1. monoclinic Cd3Hg3Se2Te4 [Cm]: DFT (r2SCAN) volume 33.2 Å³/atom
2. LaCo2Sb2 [Fmmm]: hybrid DFT (HSE06) (remark: doubtful: it relaxed to a cell whose proportions differ from the given one's by over 8%) volume 22.6 Å³/atom
3. orthorhombic SiC [Cmmm]: DFT-LDA volume 14.2 Å³/atom [experiment: SiC (R3m): volume = 10.35 Å³/atom (diffraction)]
4. rhombohedral In5P3Sb2 [R3m]: PET-OMAD-S (machine-learned potential) volume 28.8 Å³/atom
5. tetragonal Pb3Si5 [I-42m]: DFT-LDA volume 26.5 Å³/atom
6. InGaAl2N4 [P-42m], +0.8% biaxial strain in the (110) plane: PET-OMat-S (machine-learned potential) volume 12.3 Å³/atom
7. triclinic MoN2F4 [P-1], -1.6% [100] uniaxial strain: rVV10 volume 16.0 Å³/atom
8. 2H-TaSe2 [P63/mmc]: r2SCAN+D3(BJ)-ATM volume 22.5 Å³/atom [experiment: volume = 21.58 Å³/atom (diffraction)]
9. hexagonal MgTi5 [P-6m2], at p = 15 GPa: HSE03 volume 15.9 Å³/atom
10. C15 TaV2, -2% [110] uniaxial strain: HISS volume 14.6 Å³/atom [experiment: unstrained TaV2 (Fd-3m): volume = 15.29 Å³/atom (diffraction)]
11. tetragonal Ba2SrCaSb2 [P-4m2]: DFT (r2SCAN) volume 39.1 Å³/atom
12. tetragonal Ba2VO4 [I4/mmm]: rMS-RPBEl volume 15.6 Å³/atom
13. tetragonal VSn [I4/mmm]: DFT-LDA volume 18.1 Å³/atom
14. rhombohedral CaGeIn4S8 [R3m]: DFT (PBEsol) volume 23.6 Å³/atom
15. tetragonal CsNaSe [P4/nmm]: PET-OMAD-S+D3(BJ) (machine-learned potential) volume 30.5 Å³/atom [experiment: volume = 33.56 Å³/atom (diffraction)]
16. CdHfN2 [R-3m]: hybrid DFT (HSE06) volume 12.6 Å³/atom
17. GaB2NP2 [P3m1]: PET-OMAD-S (machine-learned potential) volume 11.7 Å³/atom
18. LaIr2Al3 [P6/mmm]: LAK volume 18.4 Å³/atom
19. fergusonite LaNbO4 [C2/c], +1.2% biaxial strain in the (001) plane: DFT (r2SCAN) volume 14.2 Å³/atom [experiment: unstrained LaNbO4 (C2/c): volume = 13.85 Å³/atom (diffraction)]
20. 1T-NbSe2 [P-3m1], at 2 GPa: HSE06+D3(BJ) volume 19.3 Å³/atom [experiment: NbSe2 (P-6m2) at ambient pressure: volume = 22.24 Å³/atom (diffraction)]
21. rhombohedral In5Ga2P3Sb4 [R3m]: PET-MAD-S 1.6 (machine-learned potential) volume 29.3 Å³/atom
22. rhombohedral Ba3Mg3SbAs2H3 [R3]: DFT (PBEsol) volume 22.5 Å³/atom
23. β-HgS [F-43m]: PET-MAD-S 1.6 (machine-learned potential) volume 26.2 Å³/atom [experiment: volume = 25.05 Å³/atom (diffraction)]
24. Cs3AgBr2 [I4/mmm]: hybrid DFT (HSE06) volume 52.3 Å³/atom
25. trigonal MgCd2As2 [P-3m1]: MACE-MPA-0 (machine-learned potential) volume 23.1 Å³/atom
26. orthorhombic In4GaAsSb4 [Imm2]: optPBE-vdW volume 34.2 Å³/atom
27. Ni7Ge [Fm-3m], +3.6% biaxial strain in the (001) plane: HSE12 (remark: doubtful) volume 12.3 Å³/atom
28. cubic MgZrCo4 [F-43m]: DFT (r2SCAN) volume 13.5 Å³/atom
29. Ni2CuGa [P4/mmm]: optB88-vdW volume 11.7 Å³/atom
30. trigonal HfZr3In2 [P-3m1]: DFT (r2SCAN) volume 22.2 Å³/atom
31. In4Al3N6As [R3m]: PET-OMAD-S (machine-learned potential) volume 14.8 Å³/atom
32. tetragonal Mg5Zr3 [I4/mmm]: DFT (PBEsol) volume 21.5 Å³/atom